Simulation summary

Crystal & Symmetry & System & Method & Remark & Result & observed \\
\hline
ordered Mg$_{0.5}$Cd$_{0.5}$S & R3m & - & LAK & - & formation energy from the elements -1.31 eV atom⁻¹ & - \\
ordered Hg$_{0.25}$Cd$_{0.75}$O & Pmmm & uniaxial strain ε = -1.5% along [010] & PET-OMat-S (machine-learned potential) & - & lowest ω$_{opt}$(Γ) (< 0 if imaginary) 54.84 cm^-1 & - \\
AgNi$_5$ & P4/mmm & - & r²SCAN & - & average DOS within approximately ±0.2 eV of the Fermi level 1.122 states/eV per atom; spin polarization around the Fermi energy -75.17 %; maximum site-projected spin moment 0.807 Bohr magnetons & - \\
PtNa$_2$Se$_2$ & Cmc2$_1$ & uniaxial strain ε = +1.2% along [010] & GGA-PBEsol & - & E$_{strained}$ − E$_{unstrained}$ 0.332 meV atom⁻¹; uniaxial stress σ (positive in tension) 0.396 GPa & - \\
Al$_5$PBi$_2$Sb$_2$ & R3m & - & MS-B86bl & - & theoretical direct band gap 0.215 eV & - \\
PtCaN & P4/mmm & - & rev-vdW-DF2 & - & formation energy from the elements -0.82 eV atom⁻¹ & - \\
Ni$_7$Fe & Fm$\bar{3}$m & - & OFR2 & - & average DOS within approximately ±0.2 eV of the Fermi level 1.077 states/eV per atom; spin polarization around the Fermi energy -71.87 %; maximum site-projected spin moment 2.914 Bohr magnetons & - \\
RhCaSi$_3$ & I4mm & - & r²SCAN & - & ρ 4.408 g/cm3; nearest-neighbor distance averaged over all atoms 2.501 Å; cell length a 4.150 Å; lattice constant c 9.941 Å; average Si-site bond length (first coordination sphere) 2.445 Å & - \\
Au & Fm-3m & +3% biaxial strain in the (111) plane & GGA-PBEsol & - & volume per atom 17.4 Å3/atom & unstrained Au (Fm-3m): volume = 16.96 Å³/atom (diffraction) \\
AlIn$_4$CuTe$_8$ & P$\bar{4}$2m & - & PBEsol+D3(BJ) & - & electron effective mass m* 0.08 m₀ & - \\
Rb2LiZrOF5 & I4mm & - & r²SCAN & - & formation energy from the elements -3.39 eV atom⁻¹ & - \\
AlRb$_2$H$_5$ & P4/mmm & - & HSE06 & - & formation energy from the elements -0.26 eV atom⁻¹ & - \\
InScLa$_2$O$_6$ & R$\bar{3}$ & at the lattice parameters of La$_2$AlInO$_6$ & GGA-PBEsol & without LO-TO splitting & highest-frequency Γ mode without LO–TO splitting 765 cm^-1 & - \\
VB & Pnma & on the lattice of MnB & r²SCAN & - & lowest ω$_{opt}$(Γ) (< 0 if imaginary) 313.2 cm^-1 & - \\
ZnAgAsS$_4$ & I$\bar{4}$ & - & MACE-MPA-0 (machine-learned potential) & - & volume per atom 22.5 Å3/atom & - \\
SnCd$_3$Te$_4$ & I$\bar{4}$2m & - & LDA & without LO-TO splitting & highest-frequency Γ mode without LO–TO splitting 154 cm^-1 & - \\